1. CoNiF4 in Cmmm: LDA+U magnetic moment per atom 0.17 μB per atom
2. half-Heusler SnNiTi in F-43m: GGA-PBEsol computed band gap 0.46 eV
3. NbTaP2 in Imm2, (010) in-plane biaxial strain of -1%: LDA longest center-to-vertex distance in the Nb coordination polyhedron 2.505 angstrom, out-of-plane strain normal to (010) 0.857 %
4. ZrTiO4 in Pmn21, -1.6% biaxial strain in the (010) plane: GGA-PBEsol average volume per atom 18.4 Å³ per atom
5. AuI in P42/ncm, (001) in-plane biaxial strain of +4.5%: PBE+D3(BJ) average volume per atom 32.6 Å³ per atom [lab value: unstrained AuI (P42/ncm): volume = 32.48 Å³/atom (diffraction)]
6. WTaC2 in Pmm2, (001) in-plane biaxial strain of -1%: r²SCAN density of states within about 0.2 eV of the Fermi energy 0.586 states/eV per atom, average electron speed at the Fermi level 3.780 10⁵ m/s, strain energy 5.190 meV/atom, ⟨σ∥⟩ (tension positive) -7.857 GPa
7. GeSi2N4 in Pm, (100) in-plane biaxial strain of +1%: GGA-PBEsol electron effective mass 0.39 m_0
8. VBiSe4 in P2/m: MACE-MPA-0 (machine-learned potential) (remark: doubtful: it includes the strain energy of another functional's geometry) formation energy per atom -0.34 eV atom⁻¹
9. HgCd2MgSe4 in Cm: LDA (remark: doubtful: it includes the strain energy of another functional's geometry) formation energy per atom -0.61 eV atom⁻¹
10. GeSi5 in Pmma: r²SCAN (remark: without LO-TO splitting) highest phonon wavenumber at q = 0 (without LO–TO splitting) 507 cm^-1
11. InGa3P4 in R3m: GGA-PBEsol (remark: without LO-TO splitting) highest phonon wavenumber at q = 0 (without LO–TO splitting) 378 cm^-1
12. WMoS4 in P-6m2: rVV10 bulk modulus 59 GPa
13. cubic antiperovskite PdCu3N, (110) in-plane biaxial strain of +1.5%: GGA-PBE crystallographic density Dx 8.648 g/cm^3, mean nearest-neighbor separation 2.104 angstrom, shortest N–neighbor distance in the first coordination shell 1.945 angstrom, longest center-to-vertex distance in the N coordination polyhedron 1.974 angstrom, out-of-plane strain normal to (110) -1.466 %
14. SnCSe4 in C2, at 7.5 GPa: PET-MAD-S 1.6 (machine-learned potential) average volume per atom 20.4 Å³ per atom
15. V2CuO5 in Cmcm: PBE+U unit-cell parameter a 3.631 angstrom, unit cell dimension b 10.23 angstrom, lattice parameter c 11.59 angstrom
16. WZn2GeO6 in R3: PET-OMAD-S (machine-learned potential) elastic tensor component C44 41.40 GPa
17. NiFeP in Pm, (010) in-plane biaxial strain of -1%: GGA-PBE magnetic moment per atom 0.37 μB per atom
18. Cr3TiS6 in R3: GGA-PBEsol density of states within about 0.2 eV of the Fermi energy 0.379 states/eV per atom, spin polarization near EF -91.78 %
19. Y2O2Te in I4/mmm, (001) in-plane biaxial strain of +2%: revPBE hole effective mass (harmonic mean over directions) 0.440 m_0
20. Al3GaN4 in P-43m, (001) in-plane biaxial strain of +1%: GGA-PBE strain energy 1.709 meV/atom, ⟨σ∥⟩ (tension positive) 2.581 GPa
21. Ga2AlYN4 in Pm: GGA-PBE mean bond length between the Y site and its 4 nearest neighbours 2.209 angstrom
22. AlFe2B2 in Cmmm: LDA magnetic moment per atom 0.49 μB per atom [lab value: saturation moment per atom = 0.5 μB (orthorhombic AlFe2B2 type, powder, SQUID magnetometry)]
23. FeTi3Mg2C in Fd-3m: GGA-PBE formation energy per atom -0.04 eV atom⁻¹
24. stannite HgCu2GeS4, (001) in-plane biaxial strain of +2.25%: SevenNet-0+D3(BJ) (machine-learned potential) strain energy 3.832 meV/atom, ⟨σ∥⟩ (tension positive) 1.386 GPa
25. GaB2PAs2 in P3m1: GW (G₀W₀@PBE) computed direct gap Eg,dir 2.098 eV
26. Au2MnBa in P4/mmm, (110) in-plane biaxial strain of +0.5%: SevenNet-0 (machine-learned potential) average volume per atom 24.6 Å³ per atom
27. HgPBr in Cm: PBE+D4 density of states within about 0.2 eV of the Fermi energy 0.119 states/eV per atom
28. CoFeC2O6 in R-3, (0001) in-plane biaxial strain of -1.6%: LDA computed band gap 0.00 eV
29. ScNiBi in F-43m, on the lattice of ScNiSb: LDA bulk modulus 146 GPa
30. PtPdGe in I-4m2, on the lattice of PtNiGe: r²SCAN+rVV10 density of states within about 0.2 eV of the Fermi energy 0.225 states/eV per atom, average electron speed at the Fermi level 11.81 10⁵ m/s
31. HfZrC2O8 in I-4m2, at 1.5 GPa: vdW-DF-cx electron effective mass 1.63 m_0
32. rock-salt SrS: GGA-PBE Voigt–Reuss–Hill shear modulus 32.23 GPa, Young's modulus E in the Hill approximation 79.22 GPa, elastic tensor component C11 108.0 GPa, elastic tensor component C12 19.15 GPa, elastic tensor component C44 25.95 GPa